We ran HSE06@PBE on GeSi2O6 [C222] and found that its theoretical bandgap energy is 6.56 eV.
When In6PAs4Sb [P3m1, #156] (+1.2% uniaxial strain along [0001]) is calculated with PET-OMat-S (machine-learned potential), the volume is 30.4 A^3/atom.
When BaPbZr2O6 [Fm-3m] is calculated with GGA-PBEsol, the Voigt-Reuss-Hill Poisson ratio ν_VRH is 0.271, the polycrystalline longitudinal elastic wave velocity v_l is 6.313 km s⁻¹, the transverse acoustic velocity v_T in polycrystalline form is 3.540 km s⁻¹ and the θ_D from the mean sound velocity is 482.0 K.
We ran GGA-PBE on a sheet of Ge2TeSe (+2% uniaxial strain along a shortest lattice vector, other dimensions held) and found that its harmonic average of the effective mass of holes over crystal directions is 0.324 m_e, its energy difference ΔE with respect to the unstrained lattice is 2.245 meV per atom and its 2D uniaxial stress σ (positive in tension) is 0.851 N/m.
When Fe3Co2Ni [Cmmm] (-0.5% uniaxial strain along [010]) is calculated with GGA-PBE, the DOS within ~0.2 eV of E_F is 0.967 states/eV per atom, the spin polarization ratio near the Fermi energy is -72.31 %, the largest local spin magnetic moment μ_spin is 2.734 Bohr magnetons, the energy difference ΔE with respect to the unstrained lattice is -0.027 meV per atom and the axial stress under uniaxial loading (tensile positive) is -0.445 GPa.
When GeHfO4 [Cmmm, #65] (-0.8% uniaxial strain along [001]) is calculated with GGA-PBE, the energy difference ΔE with respect to the unstrained lattice is 0.815 meV per atom and the axial stress under uniaxial loading (tensile positive) is -2.781 GPa.
When Al3In [I4/mmm, #139] is calculated with DFT-LDA, the DOS within ~0.2 eV of E_F is 0.440 states/eV per atom and the average band velocity magnitude at E_F is 14.28 10⁵ m/s.
We ran PET-MAD-S 1.6 (machine-learned potential) on W3Mo [R-3m, #166] (+1.2% biaxial strain in the (11-20) plane) and found that its volume is 16.1 A^3/atom.
When MnAs2O6 [P-31m, #162] is calculated with PBE0, the net spin moment is 0.56 μB per atom.
When HgZnTe2 [P3m1] (P3m1 order with 33% unlike pairs) is calculated with Stillinger-Weber (force field), the volume is 30.9 A^3/atom.
We ran PBEsol+D3(BJ) on rock-salt AgF [Fm-3m, #225] (remark: doubtful) and found that its DOS within ~0.2 eV of E_F is 0.238 states/eV per atom.
We ran r²SCAN on HfMoN2 [P-6m2] and found that its DOS within ~0.2 eV of E_F is 0.233 states/eV per atom and its average band velocity magnitude at E_F is 2.355 10⁵ m/s.
We ran GGA-PBE on HfZrTi2O8 [I-4] and found that its harmonic average of the effective mass of holes over crystal directions is 1.808 m_e.
We ran GGA-PBE on shandite Co3Sn2S2 (+1% biaxial strain in the (0001) plane, other dimensions held) and found that its theoretical bandgap energy is 0.00 eV. When unstrained Co3Sn2S2 (R-3m) is measured, the band gap is 0 eV (metallic, no gap).
When AuCu3-type LaBi3 is calculated with GGA-PBE, the bulk elastic modulus is 52 GPa.
We ran GGA-PBEsol on GaB4P5 [Cm, #8] and found that its minimum optical phonon frequency ω_min at the Γ point (imaginary modes negative) is 107.5 cm^-1.